Calculated properties

## tiemannite (HgSe), -1.2% (111) biaxial strain
r2SCAN results
volume: 29.2 Å³/atom
experiment: unstrained HgSe (F-43m): volume = 27.98 Å³/atom (diffraction)

## CuInW2O8 in P2, -1% [001] uniaxial strain
PET-OMAD-S+D3(BJ) (machine-learned potential) results
volume: 11.3 Å³/atom
experiment: unstrained CuInW2O8 (C2/c): volume = 11.68 Å³/atom (diffraction)

## IrNi3Si8 in Cmmm
MACE-MPA-0 (machine-learned potential) results
volume: 14.0 Å³/atom

## Au2S in Pn-3m
AM05 results
volume: 24.1 Å³/atom
experiment: volume = 21.09 Å³/atom (diffraction)

## wurtzite CdS in P6_3mc, -1.2% [0001] uniaxial strain
Stillinger-Weber (force field) results
volume: 24.7 Å³/atom
experiment: unstrained CdS (P63mc): volume = 25.12 Å³/atom (diffraction)

## TaPtS4 in P2/m, at 1.5 GPa
PBE+D3(BJ) results
volume: 18.4 Å³/atom

## TiNb2N3 in P-3m1
LDA results
volume: 10.1 Å³/atom

## cubic SrTiO3 in Pm-3m, external pressure of 16 GPa
rigid-ion Morse (force field) results
volume: 11.2 Å³/atom
experiment: SrTiO3 (Pm-3m) at ambient pressure: volume = 11.85 Å³/atom (diffraction)

## CsPbCl3 in R3m, -1% (0001) biaxial strain
SevenNet-l3i5 (machine-learned potential) results
remark: doubtful
volume: 37.5 Å³/atom
experiment: unstrained CsPbCl3 (Pm-3m): volume = 35.22 Å³/atom (diffraction)

## Ag2PdSn in P3m1
LDA results
volume: 17.5 Å³/atom

## ThAl2 in P6/mmm, +2.4% uniaxial strain along [0001]
MACE-MPA-0 (machine-learned potential) results
volume: 23.6 Å³/atom
experiment: unstrained ThAl2 (P6/mmm): volume = 23.13 Å³/atom (diffraction)

## CsMn2P2 in I4/mmm, -2.25% (110) biaxial strain
PET-OMat-S (machine-learned potential) results
volume: 20.8 Å³/atom
experiment: unstrained CsMn2P2 (I4/mmm): volume = 23.87 Å³/atom (diffraction)

## ordered In0.5Al1.5O3 in R-3
SevenNet-l3i5 (machine-learned potential) results
volume: 10.4 Å³/atom

## PbSnSSe in R3m, external pressure of 3 GPa
PET-OMAD-S (machine-learned potential) results
volume: 24.7 Å³/atom

## ordered Sn0.2Si0.8C in I-4m2
PET-MAD-S 1.6 (machine-learned potential) results
volume: 11.4 Å³/atom

## GeO2 in C2/c
MACE-MPA-0 (machine-learned potential) results
volume: 17.0 Å³/atom
experiment: GeO2 (P42/mnm): volume = 9.23 Å³/atom (diffraction)